optB86b-vdW predicts that Na2SrPbI6 [R3] (remark: doubtful: it includes the strain energy of another functional's geometry) has a ΔE_f of -1.51 eV/atom.

DFT (LDA) gives MoSi2-type Au2Al [I4/mmm] (+1.6% uniaxial strain along [110]) a V/N of 16.0 Å³ per atom.

DFT-PBEsol predicts that titanium tantalum germanide (Ti2TaGe6) [No. 21] has a bulk resistivity at room temperature of 17.7 μΩ·cm.

DFT-r2SCAN gives MgHg3RhNi [C2/m] (at 8 GPa) a longest Ni–neighbour distance in the first coordination sphere of 2.863 Å and a relative change in volume ΔV/V_0 of -7.011 %.

PET-MAD-S 1.6+D3(BJ) (machine-learned potential) gives Cd4ZnSe2Te3 [R3m] a G_VRH of 15.24 GPa, a VRH-averaged elastic modulus E of 41.05 GPa, an elastic tensor component C11 of 69.09 GPa, an elastic tensor component C12 of 32.91 GPa, an elastic tensor component C13 of 30.11 GPa and an elastic tensor component C33 of 78.45 GPa.

DFT (LDA) predicts that BaPbS2 [R-3m] has a computed energy band gap of 1.68 eV.

PET-OMat-S+D3(BJ) (machine-learned potential) predicts that InCl2Br [No. 12] (sheared by +1.5% between the [010] and [001] axes) (remark: without LO-TO splitting) has a highest phonon wavenumber at q = 0 (without LO–TO splitting) of 269 cm^-1.

GAM gives intermetallic Sr2IrGa [No. 160] a density of electronic states g(E) within roughly 0.2 eV on either side of the Fermi level of 0.660 states/eV per atom.

AM05 predicts that Na2CdGeS4 [No. 82] has a V/N of 25.4 Å³ per atom.

DFT-PBEsol gives intermetallic NiAuBi3 [No. 11] (sheared by +2.25% between the [010] and [001] axes) (remark: without LO-TO splitting) a highest phonon wavenumber at q = 0 (without LO–TO splitting) of 213 cm^-1.

HSE06+BSE gives Ca3MgO4 [Cmmm] (+1.6% uniaxial strain along [001], other dimensions held) a refractive index at λ = 589 nm from the Bethe–Salpeter equation of 2.014.

DFT-PBEsol predicts that intermetallic Cu3Sn [No. 194] (sheared by +0.75% between the [1-100] and [11-20] axes) has a computed energy band gap of 0.00 eV. Experiment gives unstrained Cu3Sn (Cmcm) a band gap of 0 eV (metallic, no gap).

DFT-r2SCAN gives cesium potassium silver oxide (CsKAg2O4) [No. 5] (under biaxial strain of -2% in the (001) plane) a length of lattice vector a of 6.833 Å, a lattice parameter b of 9.299 Å, a c-axis lattice parameter of 5.821 Å, a mass per unit volume of 4.250 g/cm3, an avg. NN distance r_NN of 2.202 Å and a minimum first-shell coordination distance d_min of Ag of 1.992 Å.

DFT-r2SCAN predicts that Hg7S6Se [No. 160] has a V/N of 26.5 Å³ per atom.

DFT-r2SCAN gives intermetallic Hf4ZnCu [No. 123] a mass per unit volume of 12.26 g/cm3, an avg. NN distance r_NN of 2.863 Å, a length of lattice vector a of 3.185 Å, a c-axis lattice parameter of 11.26 Å and a mean Zn-site bond distance (CN = 12) of 2.987 Å.

AM05 predicts that Cs2Ag2ZnHgSe4 [C222] has a highest Γ-point phonon frequency of the simulation cell of 187.2 cm^-1.

DFT-PBEsol predicts that BiInO2S [No. 99] has a static dielectric constant ε_0 of 38.5.

DFT-r2SCAN predicts that SrCaCl2Br2 [P-1] has a length of lattice vector a of 7.304 Å, a lattice parameter b of 7.324 Å, a c-axis lattice parameter of 7.906 Å, a mass per unit volume of 3.240 g/cm3 and an avg. NN distance r_NN of 2.867 Å.

DFT-PBEsol predicts that Y2CuGa [Fm-3m] has a bulk modulus B of 75 GPa.

r2SCAN+D3(BJ)-ATM predicts that Cd3HgS2Se2 [No. 160] (sheared by +2.25% between the [0001] and [11-20] axes) has a strain energy E_s of 0.551 meV per atom and a stress in shear of 0.292 GPa.

TASK gives Ag2GeO3 [No. 9] an electron effective mass m* of 0.43 m₀.

WC gives Pt3Al [Pm-3m] a density of electronic states g(E) within roughly 0.2 eV on either side of the Fermi level of 0.669 states/eV per atom and a mean Fermi velocity ⟨v_F⟩ of 3.835 10⁵ m/s.

DFT-r2SCAN predicts that La2Ag2ZnHgGa4 [No. 21] has a V/N of 21.0 Å³ per atom.

PBEsol on HSE06 bands with spin–orbit coupling predicts that gallium aluminum phosphide (GaAlP2) [No. 156] (uniaxial strain ε = +1% along [11-20]) (remark: doubtful) has a μ_h along the stress axis at 300 K of 135.9 cm2/V·s.

DFT (LDA) gives W2V2Ge3Si5 [No. 99] a V/N of 13.3 Å³ per atom.

DFT-PBEsol predicts that copper silver chloride (CuAgCl2) [No. 115] has a Debye characteristic temperature from elastic data of 120.2 K.

DFT-PBEsol gives lanthanum niobium sulfide (LaNbS4) [No. 13] a V/N of 22.7 Å³ per atom.

DFT-PBEsol predicts that V3Au [Cmmm] has a computed energy band gap of 0.00 eV. Measurements on V3Au (A15, Pm-3n) find a band gap of 0 eV (a metal, no gap).

DFT-r2SCAN gives strontium silver gallium germanide (SrAg2GaGe) [No. 44] a ΔE_f of -0.34 eV/atom.

PET-OMAD-S (machine-learned potential) gives MgHg3S3Se [R3m] a V/N of 25.4 Å³ per atom.

DFT-HSE06 gives thallium sodium copper oxide (TlNa2CuO2) [No. 107] a computed direct gap E_g,dir of 0.764 eV.

rVV10 predicts that Re3S3Se2Te [Cm] has a computed energy band gap of 0.00 eV.